{"formula": "orthorhombic intermetallic V₁₂PtAl₃", "sg": "Pmmm", "xc": "r2SCAN", "net spin moment [μ_B/atom]": 0.00}
{"formula": "orthorhombic V₃BO₆", "sg": "Pnma", "xc": "HSE06", "magnitude of the largest V magnetic moment within atomic spheres [μ_B]": 1.50}
{"formula": "trigonal calcium aluminum selenide Ca₂Al₂Se₅", "sg": "P-3m1", "xc": "r2SCAN+rVV10", "average electron effective mass [mₑ]": 0.24}
{"formula": "rhombohedral Pd", "sg": "R-3m", "xc": "r2SCAN", "plasma frequency [eV]": 6.08, "rms band velocity at the Fermi level [×10⁵ m/s]": 4.07, "ρ_0λ product [×10⁻¹⁶ Ω m²]": 6.79, "smallest intraband plasma frequency [eV]": 5.34, "largest principal plasma frequency [eV]": 6.41, "ρ × λ (best axis) [×10⁻¹⁶ Ω m²]": 6.15, "experiment": "Pd (Fm-3m): plasma energy = 5.46 eV (Drude fit by eye to infrared optical constants)"}
{"formula": "tetragonal intermetallic TaFeNi₁₄", "sg": "P4/mmm", "xc": "r2SCAN", "magnetisation μ_0M [T]": 0.72, "electron spin polarisation at ε_F [%]": -73}
{"formula": "CoZn3", "sg": "P63/mmc", "xc": "r2SCAN", "formation energy per atom [eV per atom]": -0.01}
{"formula": "rhombohedral Ba₁₂P₆N", "sg": "R-3", "xc": "r2SCAN+rVV10", "formation energy per atom [eV per atom]": -1.03}
{"formula": "Sc4NbN5", "sg": "Immm", "xc": "r2SCAN", "formation energy per atom [eV per atom]": -2.02}
{"formula": "tetragonal intermetallic NiCu₄ZnAl₂", "sg": "P4/mmm", "xc": "r2SCAN", "formation energy per atom [eV per atom]": -0.21}
{"formula": "Sc5CSe4", "sg": "I4/mmm", "xc": "r2SCAN", "V_zz(C) [×10²¹ V/m²]": -2.80, "η of the EFG at C": 0.00}
{"formula": "orthorhombic intermetallic CaMgGa₃", "sg": "Cmcm", "xc": "r2SCAN", "absolute value of the nuclear quadrupole coupling constant of magnesium [MHz]": 6.68, "position of the highest-frequency peak in the magnesium NQR spectrum [MHz]": 1.95}
{"formula": "TaMoFe4", "sg": "F-43m", "xc": "r2SCAN with spin–orbit coupling", "m_orb(Mo) for M ∥ a [μ_B]": -0.021, "m_orb(Fe) for M ∥ a [μ_B]": 0.046}
{"formula": "orthorhombic Y(NH₃)(BH₄)₃", "sg": "Cmc2₁", "xc": "r2SCAN+rVV10", "average net Bader charge per N atom [e]": -1.22, "average net Bader charge per H atom [e]": -0.42, "average net Bader charge per Y atom [e]": 2.16, "average net Bader charge per B atom [e]": 1.78}
{"formula": "tetragonal intermetallic LaTa₂Ir₂", "sg": "I4/mmm", "xc": "r2SCAN", "formation energy per atom [eV per atom]": -0.69}
{"formula": "tetragonal LaNiCN", "sg": "P4/nmm", "xc": "r2SCAN", "real permittivity ε′ at 633 nm": 5.2, "imaginary part of the dielectric function at 633 nm": 5.2}
{"formula": "cubic intermetallic Ca₃Pt₄Cd₈", "sg": "Fm-3m", "xc": "r2SCAN", "average volume of calcium atoms by Bader partitioning [Å³]": 13.7, "average volume of platinum atoms by Bader partitioning [Å³]": 27.2, "average volume of cadmium atoms by Bader partitioning [Å³]": 20.1}